CsK2Ho(PO4)2 (P-3m1): calculated and measured properties

### Volume
| source | value | notes |
|---|---|---|
| r2SCAN | 15.7 Å³/atom | calculated |
| r2SCAN+rVV10 | 15.39 Å³/atom | calculated |
| lab | 16.04 Å³/atom | 293 K, diffraction |